According to GGA-PBE, Ta2SiGe (space group Pmmm, #47) has a formation energy per atom of -0.14 eV atom⁻¹.
At the GGA-PBEsol level, In4GaSbAs4 (space group I-4m2) shows a formation energy per atom of -0.16 eV atom⁻¹.
At the GGA-PBEsol level, Al3Sn (space group C2/m, #12) shows a formation energy per atom of 0.12 eV atom⁻¹.
According to PET-OMat-S (machine-learned potential), NbW2TaSi5 (space group Cm, #8) has a formation energy per atom of -0.26 eV atom⁻¹.
In experiments on Ag2PbGeS4 (phase not stated), the formation enthalpy is -303.6 kJ/mol (298 K, saturated solid solution based on the compound, extrapolated from 240-290 C, EMF). At the r²SCAN level, Ag2PbGeS4 (space group Ama2, #40) shows a formation energy per atom of -0.41 eV atom⁻¹.
According to PBE+D3(BJ), InGa3Te4 (space group P3m1, #156) has a formation energy per atom of -0.28 eV atom⁻¹.
At the GGA-PBEsol level, SiTa (space group I-4m2) shows a formation energy per atom of 0.11 eV atom⁻¹.
According to GGA-PBE, Ba2Si3Ge (space group C222, #21) (remark: doubtful: it includes the strain energy of another functional's geometry) has a formation energy per atom of -0.37 eV atom⁻¹.
At the SevenNet-l3i5 (machine-learned potential) level, ScPb2NbO6 (space group P4/mmm, #123) shows a formation energy per atom of -2.22 eV atom⁻¹.
According to r²SCAN, W2MoSi6 (space group C222, #21) has a formation energy per atom of -0.31 eV atom⁻¹.
According to GGA-PBE, YAlN2 (space group P4/mmm, #123) has a formation energy per atom of -1.25 eV atom⁻¹.
According to PET-OMat-S (machine-learned potential), In3GaAl2N6 (space group P3m1, #156) has a formation energy per atom of -0.45 eV atom⁻¹.
As measured, MgSe (phase not stated) has a formation enthalpy of -65.2 kcal/mol (298 K). According to PBE+D3(BJ), wurtzite MgSe (space group P63mc, #186) has a formation energy per atom of -1.23 eV atom⁻¹.
According to GGA-PBEsol, AgCrTiS4 (space group P2/m, #10) has a formation energy per atom of -0.85 eV atom⁻¹.
According to GGA-PBEsol, GeZrO3 (space group Pm-3m) has a formation energy per atom of -2.12 eV atom⁻¹.
According to MACE-MPA-0 (machine-learned potential), SrSn3 (space group Pm-3m) has a formation energy per atom of -0.39 eV atom⁻¹.
According to GGA-PBE, MgCaZn2O4 (space group P-42m, #111) has a formation energy per atom of -2.01 eV atom⁻¹.
At the PBE+D3(BJ) level, InB5N3Sb3 (space group C2, #5) shows a formation energy per atom of 0.23 eV atom⁻¹.
According to PET-MAD-S 1.6+D3(BJ) (machine-learned potential), BiInSe2Te (space group R3m, #160) has a formation energy per atom of -0.46 eV atom⁻¹.
According to GGA-PBEsol, NbPt3 (space group Pm-3m, #221) has a formation energy per atom of -0.54 eV atom⁻¹.
Experiment gives SiC (phase not stated) a formation enthalpy of -62.76 kJ/mol (298 K). According to LAK, 51R-SiC (remark: doubtful: it includes the strain energy of another functional's geometry) has a formation energy per atom of -0.30 eV atom⁻¹.
At the MS2 level, Hf3As4 (space group I-43d, #220) (remark: doubtful: it includes the strain energy of another functional's geometry) shows a formation energy per atom of -0.86 eV atom⁻¹.
According to MACE-MPA-0 (machine-learned potential), MgZn6O7 (space group R3m) has a formation energy per atom of -1.74 eV atom⁻¹.
According to PW91, In3As2Sb (space group P3m1) (remark: doubtful: it includes the strain energy of another functional's geometry) has a formation energy per atom of -0.17 eV atom⁻¹.
According to r²SCAN, Sn2S3Te (space group Ima2) (remark: doubtful: it includes the strain energy of another functional's geometry) has a formation energy per atom of -0.37 eV atom⁻¹.
According to GGA-PBE, Hf3CrN4 (space group Pm-3m, #221) has a formation energy per atom of -1.43 eV atom⁻¹.
At the GGA-PBE level, HfZrO4 (space group P21, #4) shows a formation energy per atom of -3.51 eV atom⁻¹.
At the GGA-PBEsol level, SrHfS3 (space group P4mm, #99) shows a formation energy per atom of -1.74 eV atom⁻¹.
At the GGA-PBE level, CoAgSi2 (space group Pmn21, #31) shows a formation energy per atom of 0.02 eV atom⁻¹.
At the r²SCAN level, Pt2PdNiSi4 (space group Pm) (remark: doubtful: it includes the strain energy of another functional's geometry) shows a formation energy per atom of -0.59 eV atom⁻¹.
At the GGA-PBE level, KCuVN2 (space group P-4m2) (remark: doubtful: it includes the strain energy of another functional's geometry) shows a formation energy per atom of -0.39 eV atom⁻¹.
Experimentally, Bi2O2Se (I4/mmm) has a formation enthalpy of -437.7 kJ/mol (298 K, temperature dependence of measured decomposition pressure). According to MACE-MPA-0 (machine-learned potential), Bi2O2Se (space group R3m, #160) (remark: doubtful: it includes the strain energy of another functional's geometry) has a formation energy per atom of -0.85 eV atom⁻¹.